Calculated properties

Ca-Ag-Au-In compound CaAgAuIn [F4̄3m] | r2SCAN meta-GGA | cell volume per atom: 21.3 Å3/atom
W₄AlGe (tungsten aluminum germanide) [I422] | SCAN+rVV10 | cell volume per atom: 14.9 Å3/atom
La₂NiCuC (lanthanum nickel copper carbide) [P4/mmm] | PET-OMat-S (machine-learned potential) | cell volume per atom: 20.6 Å3/atom
B1 BaO, (001) biaxial strain, ε = -1% | DFT-LDA | cell volume per atom: 20.1 Å3/atom
Ti3WPd2 [Cmmm] | GGA-PBEsol | cell volume per atom: 15.3 Å3/atom
GaB₃As₃Sb [P3m1] | GGA-PBEsol | cell volume per atom: 16.7 Å3/atom
TaSb2 [P4/nmm] | r2SCAN meta-GGA | cell volume per atom: 22.8 Å3/atom
LiAgIn₂S₄ (lithium silver indium sulfide) [I4̄] | MACE-MPA-0+D3(BJ) (machine-learned potential) | cell volume per atom: 23.3 Å3/atom
Tl₄H₄TeSe₃ [P1] | r²SCAN+D3(BJ) | cell volume per atom: 26.8 Å3/atom
Hg3ZnSe3Te [Pm] | optPBE-vdW | cell volume per atom: 30.9 Å3/atom
Ta-Pt compound TaPt₄ [I4/m] | HSE06 hybrid DFT | cell volume per atom: 15.5 Å3/atom
MgZnS₂ (magnesium zinc sulfide) [P4̄m2], (001) biaxial strain, ε = +2% | OFR2 | cell volume per atom: 21.0 Å3/atom
Pd-In-Zn compound PdIn₃Zn₄ [P4/mmm] | N12 | cell volume per atom: 18.5 Å3/atom
Cs₂LiAlF₆ (cesium lithium aluminum fluoride) [P3̄m1] | GGA-PBEsol | cell volume per atom: 16.4 Å3/atom
SrGa₂O₄ (strontium gallium oxide) [Fd3̄m] | SevenNet-l3i5 (machine-learned potential) | cell volume per atom: 13.1 Å3/atom [experiment: SrGa2O4 (P21/c): volume = 14.42 Å³/atom (diffraction)]
Mn-Co compound MnCo [Pm3̄m], (110) biaxial strain, ε = +2.4% | GGA-PBEsol | cell volume per atom: 11.4 Å3/atom
Zr-Zn-Ga compound ZrZnGa₂ [P4/mmm] | HSE06 hybrid DFT | cell volume per atom: 16.7 Å3/atom
Mg₂HfTiN₄ (magnesium hafnium titanium nitride) [P2/m], +0.5% uniaxial deformation along [001] | GGA-PBEsol | cell volume per atom: 10.5 Å3/atom
TaW₂MoP₄ (tantalum tungsten molybdenum phosphide) [P3m1] | DFT-LDA | cell volume per atom: 14.3 Å3/atom
LiScSeTe [R3m] | GGA-PBEsol | cell volume per atom: 22.3 Å3/atom
ZnMoN2 [P63/mmc], +0.75% biaxial strain in the (10-10) plane | GGA-PBEsol | cell volume per atom: 9.7 Å3/atom
Cd4Bi2O [I4/mmm] | GGA-PBEsol | cell volume per atom: 23.1 Å3/atom
Al₃BP₄ [R3m] | optB88-vdW | cell volume per atom: 18.6 Å3/atom
AlB2-type TiB₂ | DFT-LDA | cell volume per atom: 8.2 Å3/atom [experiment: volume = 8.55 Å³/atom (diffraction)]
BiGaO3 [Cm], at 3 GPa | GGA-PBEsol | cell volume per atom: 12.5 Å3/atom
CrZrAs2 [P-3m1] | optPBE-vdW | cell volume per atom: 18.9 Å3/atom
Ga₂CO [R3̄m] | GGA-PBEsol | cell volume per atom: 11.0 Å3/atom
Pb₂GeSn [R3̄m] | HSE06 hybrid DFT | cell volume per atom: 35.1 Å3/atom
SnPS₃ [R3̄] | r²SCAN+rVV10 | cell volume per atom: 24.1 Å3/atom [experiment: SnPS3 (P21/c): volume = 22.66 Å³/atom (diffraction)]
Al₂B₃As₃Sb₂ [Imm2], external pressure of 4 GPa | HSE06 hybrid DFT | cell volume per atom: 18.3 Å3/atom
InGaN₂ (indium gallium nitride) [P3m1], -3% uniaxial deformation along [0001] | GGA-PBEsol | cell volume per atom: 13.2 Å3/atom
Al4BAs3Sb2 [Cm] | HSE06 hybrid DFT | cell volume per atom: 23.1 Å3/atom